DFT results

| formula | symmetry | system | method | result | experimental value |
|---|---|---|---|---|---|
| CuO | Cmce | - | r2SCAN+rVV10 | a 3.905 Å; cell length b 5.207 Å; c-axis length 7.836 Å; ρ 6.633 g/cc; average distance from each atom to its closest neighbor 1.962 Å; minimum first-shell distance around O 1.962 Å | CuO (C2/c): density 6.45 g/cm³ (298 K) |
| AgCu₄As₃S₄ | Pm, no. 6 | (001) plane strained biaxially by -0.75% | PBE | a 5.432 Å; cell length b 3.854 Å; c-axis length 11.55 Å; ρ 4.930 g/cc; average distance from each atom to its closest neighbor 2.282 Å; minimum first-shell distance around Ag 2.443 Å | - |
| MgCd2Te3 | P3m1 | +1.2% uniaxial strain along [11-20] | PBEsol | a 4.579 Å; c-axis length 22.32 Å; ρ 5.135 g/cc; average distance from each atom to its closest neighbor 2.801 Å; minimum first-shell distance around Mg 2.790 Å; largest Mg–ligand distance in the first coordination shell 2.796 Å | - |
| PdSeS | P2₁/c, no. 14 | (010) plane strained biaxially by -0.8% | PBEsol | a 5.624 Å; cell length b 7.805 Å; c-axis length 5.531 Å; ρ 5.949 g/cc; average distance from each atom to its closest neighbor 2.273 Å; minimum first-shell distance around Pd 2.323 Å | - |
| BiVTe₄ | P2/m, no. 10 | (001) plane strained biaxially by -1.2% | PBEsol | a 5.911 Å; cell length b 3.740 Å; c-axis length 7.667 Å; ρ 7.575 g/cc; average distance from each atom to its closest neighbor 2.738 Å; minimum first-shell distance around Te 2.655 Å | - |
| SbVSe₄ | P-6m2, no. 187 | (0001) plane strained biaxially by +2% | PBE+D3(BJ) | a 3.534 Å; c-axis length 12.59 Å; ρ 5.960 g/cc; average distance from each atom to its closest neighbor 2.667 Å; minimum first-shell distance around Se 2.550 Å; largest Se–ligand distance in the first coordination shell 2.785 Å | - |
| TlCoZrF₇ | Cmcm, no. 63 | - | PBE+U | a 6.608 Å; cell length b 11.00 Å; c-axis length 8.298 Å | - |
| Cs₂PbZnBr₆ | P4/mmm, no. 123 | at p = 1.5 GPa | PBE | a 5.711 Å; c-axis length 10.84 Å; ρ 4.782 g/cc; average distance from each atom to its closest neighbor 2.917 Å; average of the 6 shortest interatomic distances from the Zn site 2.718 Å | - |
| RuW₇ | Im-3m, no. 229 | - | PBEsol | a 6.277 Å; ρ 18.64 g/cc; average distance from each atom to its closest neighbor 2.718 Å; minimum first-shell distance around W 2.718 Å; largest W–ligand distance in the first coordination shell 2.718 Å | - |
| beta-FeB | Pnma | - | PBE | a 5.409 Å; cell length b 2.945 Å; c-axis length 3.991 Å; ρ 6.963 g/cc; average distance from each atom to its closest neighbor 1.963 Å | a = 5.51, b = 2.95, c = 4.06 Å (powder, room-temperature XRD, on the paper's own axes), density 6.75 g/cm³ |
| CuInSe2 | R3m | -1% uniaxial strain along [11-20] | PBEsol | a 4.081 Å; c-axis length 20.03 Å; ρ 5.844 g/cc; average distance from each atom to its closest neighbor 2.445 Å; minimum first-shell distance around Cu 2.380 Å; largest Cu–ligand distance in the first coordination shell 2.484 Å | unstrained CuInSe2 (I-42d): density 5.75 g/cm³ |
| Hf₄Al₂CN | P-3m1, no. 164 | (0001) plane strained biaxially by +0.5% | PBEsol | a 3.220 Å; c-axis length 14.16 Å; ρ 10.37 g/cc; average distance from each atom to its closest neighbor 2.411 Å; minimum first-shell distance around Al 2.940 Å; largest Al–ligand distance in the first coordination shell 3.220 Å | - |
| ordered In₀.₂Al₀.₈P₀.₆As₀.₄ | R3m, no. 160 | (0001) plane strained biaxially by +2.4% | PBE | a 4.116 Å; c-axis length 48.67 Å; ρ 3.248 g/cc; average distance from each atom to its closest neighbor 2.431 Å; minimum first-shell distance around As 2.481 Å; largest As–ligand distance in the first coordination shell 2.668 Å | - |
| Mg₂PbSn₂S₅ | I4/mmm, no. 139 | - | PBE | a 4.058 Å; c-axis length 28.02 Å; ρ 4.704 g/cc; average distance from each atom to its closest neighbor 2.638 Å; minimum first-shell distance around Mg 2.507 Å; largest Mg–ligand distance in the first coordination shell 2.870 Å | - |
| CdHgBeTe3 | P3m1 | -0.75% uniaxial strain along [1-100] | PBE | a 4.432 Å; c-axis length 11.05 Å; ρ 6.193 g/cc; average distance from each atom to its closest neighbor 2.652 Å; minimum first-shell distance around Te 2.424 Å; largest Te–ligand distance in the first coordination shell 2.836 Å | - |
| SnGe2SiO8 | Imm2 | - | PBEsol | a 6.269 Å; cell length b 6.371 Å; c-axis length 5.855 Å; ρ 5.967 g/cc; average distance from each atom to its closest neighbor 1.854 Å; minimum first-shell distance around Si 1.794 Å | - |